Computed values

Compound, Symmetry, System, Method, Mean atomic volume [Å^3/atom], observed
CoCuGeSi, Pmc21, +2.4% uniaxial strain along [010], DFT-PBEsol, 13.0, -
MoNiSi₄, "R3̄m, rhombohedral", at p = 2.5 GPa, DFT-PBEsol, 14.0, -
BVO₄, "I4̄, tetragonal", -, DFT-PBEsol, 15.1, -
4H-SiC, P63mc, started as P63mc (form 1), vdW-DF-cx, 10.6, SiC (R3m): volume 10.33 Å³/atom (diffraction)
NaI, "Fm3̄m, cubic", -, MACE-MPA-0 (machine-learned potential), 34.9, volume 33.90 Å³/atom (diffraction)
InAlAsP, "Pmm2, orthorhombic", -, MACE-MPA-0 (machine-learned potential), 24.8, -
CdIn₂GeO₆, "P6̄m2, hexagonal", at p = 5 GPa, DFT (r2SCAN), 12.7, -
FeCr₂S₂Se₂, "C2/m, monoclinic", biaxially strained by -1.6% in the (001) plane, MACE-MPA-0 (machine-learned potential), 17.4, -
ScYN₂, "C2/m, monoclinic", -, DFT (LDA), 12.4, -
TiGeSi2O8, Immm, +2% biaxial strain in the (100) plane, DFT (r2SCAN), 9.1, -
CdSn₃Zn₂O₆, "P4mm, tetragonal", -, rev-vdW-DF2, 17.2, -
ordered Ta₀.₅Nb₀.₅P, "Pmm2, orthorhombic", "Pmm2 chemical order, 38% hetero-pairs", DFT-PBE, 15.9, -
SnSi2O6, C2, -2% uniaxial strain along [001], rev-vdW-DF2, 13.7, -
Li₂PdIn, "F4̄3m, cubic", at p = 5 GPa, DFT (r2SCAN), 15.0, -
Na6TiCr2F18, P321, -, PBE+U, 14.4, -
wurtzite GaN, "P6₃mc, hexagonal", biaxially strained by +3.6% in the (112̄0) plane, DFT-PBE, 12.8, unstrained GaN (P63mc): volume 11.52 Å³/atom (diffraction)
MnCoNi₆, "R3̄m, rhombohedral", -, SCAN, 10.9, -
CdS, "P6₃/mmc, hexagonal", [112̄0] axis strained uniaxially by +1%, MACE-MPA-0+D3(BJ) (machine-learned potential), 20.2, unstrained CdS (F-43m): volume 24.81 Å³/atom (diffraction)
CsBr₂F, "P4/mmm, tetragonal", -, PET-MAD-S 1.6 (machine-learned potential), 33.6, -
LaRu₂As₂, "I4/mmm, tetragonal", -, DFT (r2SCAN), 19.1, -
MgZnSi₂O₆, "Cm, monoclinic", -, DFT (r2SCAN), 9.7, -
Ag₆InAuS₄, "R3̄, rhombohedral", -, PET-OMAD-S (machine-learned potential), 19.4, -
In₃AlP₃As, "P3m1, trigonal", -, PET-OMat-S (machine-learned potential), 25.7, -
TaNbCN, Amm2, started as Amm2, DFT-PBEsol, 10.7, -